First-principles data

When TmFe2In in #225 is calculated with DFT-PBE, the net moment is 1.41 μB per atom.
We ran DFT-PBE on NaMnF4 in #14 and found that its net moment is 0.67 μB per atom.
When Fe13Co3 in #123 ((001) in-plane biaxial strain of +3%) is calculated with DFT-r2SCAN, the net moment is 2.51 μB per atom.
When Ni3Ga (Pm-3m) is measured, the saturation moment per atom is 0.122 μB (doped with 1 at.% Fe; printed per Fe atom, magnetization). We ran DFT-PBEsol on Ni3Ga in #221 and found that its net moment is 0.19 μB per atom.
We ran optB88-vdW on Fe2AsBr in #187 (FM) and found that its net moment is 0.89 μB per atom.
We ran PBE+U on Rb2CoNiF6 in #123 and found that its net moment is 0.00 μB per atom.
As measured, CoPt (P4/mmm) has a net moment of 1.2 μB/atom. When L11 CoPt is calculated with DFT-PBE, the net moment is 1.06 μB per atom.
We ran WC on EuBi3 in P4/mmm (-1.5% biaxial strain in the (001) plane) and found that its net moment is 0.00 μB per atom.
In the lab, unstrained Co0.75Mn0.25 (alloy, Fm-3m) shows a saturation moment per atom of 0.5 μB (magnetisation). We ran DFT-PBEsol on MnCo3 in P4/mmm (+1% biaxial strain in the (001) plane) and found that its net moment is 2.08 μB per atom.
In the lab, MnNi2Sn (Fm-3m) shows a saturation moment per atom of 1.05 μB (L2_1 Heusler). When Heusler MnNi2Sn is calculated with revPBE, the net moment is 0.99 μB per atom.
When VMoS2Se2 in #187 is calculated with DFT-PBE, the net moment is 0.14 μB per atom.
When Ag2MnGe2O6 in Fdd2 is calculated with DFT-r2SCAN, the net moment is 0.45 μB per atom.
When Co3PdFe3 in #146 is calculated with revPBE, the net moment is 1.95 μB per atom.
When RuNi2Cu in R3m is calculated with DFT-PBEsol, the net moment is 0.12 μB per atom.
When WReS4 in #187 is calculated with optB88-vdW, the net moment is 0.07 μB per atom.
We ran vdW-DF-cx on La2MnAlO6 in #123 (at a pressure of 8 GPa) (remark: doubtful) and found that its net moment is 0.34 μB per atom.
When AgGd2Ge2 in #127 is calculated with DFT-r2SCAN, the net moment is 2.90 μB per atom.
When kappa-Fe3AlC in #221 is calculated with DFT-PBEsol, the net moment is 0.58 μB per atom.
When Sr2MnO4 in I4/mmm (+1.6% biaxial strain in the (001) plane) is calculated with DFT-PBE, the net moment is 0.00 μB per atom.
We ran DFT-PBEsol on FeCo3PdNi3 in #115 (-2.4% strain applied along the [001] axis) and found that its net moment is 1.22 μB per atom.
When BaCrSb2 in I4/mmm (at 6 GPa) is calculated with DFT-PBEsol, the net moment is 0.00 μB per atom.
We ran revPBE on pyrochlore Cd2Re2O7 and found that its net moment is 0.12 μB per atom.
We ran PBE+U on KNa7Mn2O6 in #12 and found that its net moment is 0.00 μB per atom.
We ran vdW-DF-cx on Fe6PtPd in #123 and found that its net moment is 2.08 μB per atom.